CrN5Nb3Ta [#160], pressurized to 4 GPa by DFT-LDA -> magnetic moment 0.17 μB/atom
CdO3Sn [#12] by GGA-PBEsol (remark: doubtful) -> lattice parameter a 11.88 Å
MgAl2SnO6 [P-3m1], -2% biaxial strain in the (0001) plane by HSE06 hybrid DFT -> calculated smallest valence-to-conduction band gap at the same k-point 1.490 eV
Nb2S8TiV [#8] by HSE06 hybrid DFT -> magnetic moment 0.17 μB/atom
rutile O2Sn, (001)-plane biaxial strain: +1.2% by HSE06@PBE -> calculated smallest valence-to-conduction band gap at the same k-point 2.600 eV; vs experimental value: unstrained O2Sn (rutile, P42/mnm): band gap = 3.8 eV (powder, UV-vis-NIR diffuse reflectance)
Al4As2Ga3P5 [#160] by PW91 -> direction-averaged hole mass mh (harmonic mean) 0.228 m_e
Bi2Te3 [C2/c] by PET-OMAD-S (machine-learned potential) -> V/N 32.7 Å^3/atom; vs experimental value: Bi2Te3 (R-3m): volume = 33.95 Å³/atom (diffraction)
K2NiF4 [I4/mmm] by DFT-LDA -> V/N 13.7 Å^3/atom; vs experimental value: volume = 14.99 Å³/atom (diffraction)